DFT results

[rev-vdW-DF2] ordered GaTe₀.₅Se₀.₅ (P6₃mc), biaxially strained by +0.8% in the (0001) plane: cell parameter a = 3.987 angstrom, length of lattice vector c = 16.38 angstrom
[DFT-LDA] SbTeBr (P3m1): V/N = 31 A^3/atom
[GGA-PBEsol] PdAu₄Ag₃, slab cut parallel to the (100) plane, t_film ≈ 10 Å, surface ∥ parent {110}_tet, Cu replacing the outermost Ag: average DOS within approximately ±0.2 eV of the Fermi level = 0.300 states/eV per atom
[HSE06 hybrid DFT] CaYIr (F-43m), (110) surface, 16.6 Å film: calculated VBM–CBM gap = 0.0 eV
[GGA-PBEsol] BiSb₇O₁₂ (P1): mean bond length at the Sb site for 5-fold coordination = 2.272 angstrom
[PET-MAD-S 1.6 (machine-learned potential)] BaLaZrTiN₅ (I4/mmm): K0 = 141 GPa
[DFT-LDA] Zn2SiO5 (Imm2), B substituting for Si, 1 in 4 (remark: doubtful): total magnetic moment per cell = 0.029 μB, maximum local spin moment = 0.209 μB
[HSE06 hybrid DFT] LaGa₂ (P6/mmm): V/N = 24 A^3/atom; vs measured: volume = 23.71 Å³/atom (diffraction)
[HSE06 hybrid DFT] Hf₂V₃Pt (R3̄m), Pt_{V}⁰ defect, 24 atoms per supercell: average DOS within approximately ±0.4 eV of the Fermi level = 0.607 states/eV per atom
[GGA-PBEsol] MnPd14Cu (P4/mmm), neutral Pd vacancy (site 2 of 5), 32-atom cell, from the pure elements: formation enthalpy = 1.3 eV
[GGA-PBEsol] In3Al2P5 (C2), (100) surface, 18.1 Å film: electron affinity (EA) = 4.1 eV
[HSE06 hybrid DFT] Nb₃MoCu₂Al₆ (P3m1) (remark: doubtful: it includes the strain energy of another functional's geometry): heat of formation = -0.4 eV/atom